S1 Se1 Zr1 (No. 186), neutral O in an interstitial position (O_i), supercell size: 24 atoms by r²SCAN+D3(BJ) → theoretical widest gap near the Fermi level 1.035 eV, theoretical gap between filled and empty levels 1.035 eV [lab value: undoped S1 Se1 Zr1 (alloy, P-3m1): band gap = 1.32 eV (optical absorption)]
ordered LaAl0.75In0.25Se2 (No. 8) by PET-OMat-S (machine-learned potential) → shear modulus (Hill average) 31.44 GPa, Young's modulus (Hill average) 79.27 GPa, highest zone-centre vibration of the computed cell 313.9 cm⁻¹, energy of mixing from LaInSe2 and LaAlSe2 in the Pmc21 structure 2.975 meV/atom, Poisson's ratio (Hill average) 0.261, longitudinal speed of sound in a polycrystal 4.160 km/s
Al1 Ga2 Ru12 (No. 87) by LDA (remark: doubtful: it includes the strain energy of another functional's geometry) → formation energy 0.02 eV/atom
2H-SnS2, S-site As (AsS), 1/18 substitution by r²SCAN+D3(BJ) → lattice constant a 3.691 Å, lattice constant c 5.752 Å, mean distance from the doped site to its 3 nearest neighbours 2.663 Å, change in volume per atom -1.388 %
Ge2 Hf1 Sc2(100) surface (No. 127), 3.6 Å thick film by HSEsol → work function 3.59 eV
Ru1 Sn2 (No. 140), Ru-site Os (OsRu), Os doping level: 25% by r2SCAN → density of states within about 0.4 eV of the Fermi level 0.606 states/eV per atom
C1 Ge9 (No. 8) by PBEsol → formation energy 0.21 eV/atom
Ge2 Sn1(110) surface (No. 74), H-terminated 8.0 Å slab by PET-OMat-S (machine-learned potential) → surface energy relative to the bulk and H2 molecules 0.306 J/m²
Au3 Cu1 Ga4 Sr2 (No. 21) by vdW-DF2 → density of states within about 0.4 eV of the Fermi level 0.469 states/eV per atom
Ag2 Fr1 K1 Te2 (No. 164), Te-site Bi (BiTe), 1/8 substitution by HSE06 (remark: doubtful) → theoretical widest gap near the Fermi level 0.694 eV, net spin moment of the cell 0.000 μB, largest spin moment on one atom 0.000 μB
C3 Hf2 N4 Zr5 (No. 8), neutral Zr-site vacancy (VZr) (site 2 of 5), supercell size: 42 atoms by N12 → density of states within about 0.4 eV of the Fermi level 0.241 states/eV per atom
Mo1 Nb10(001) surface (No. 12), 12.3 Å thick film by SG4 (remark: doubtful: it includes the strain energy of another functional's geometry) → surface energy 2.71 J/m2